compound & space group & case & theory & calculated E$_g$ [eV] & measured \\
\hline
LuCd$_4$O(BO$_3$)$_3$ & Cm & - & HSE06+D3 & 3.8 & - \\
perovskite KNiF$_3$ & - & - & DFT-PBE & 1.5 & band gap = 6.2 eV (cubic perovskite, approximate value) \\
pyrite-type OsSe$_2$ & - & - & HSE06+D3 & 0.7 & - \\
Ag$_5$IO$_6$ & R$\bar{3}$c & r2SCAN-optimized structure & G₀W₀@r2SCAN, plus r2SCAN's shift by spin-orbit coupling & 1.1 & band gap = 1.4 eV (optical) \\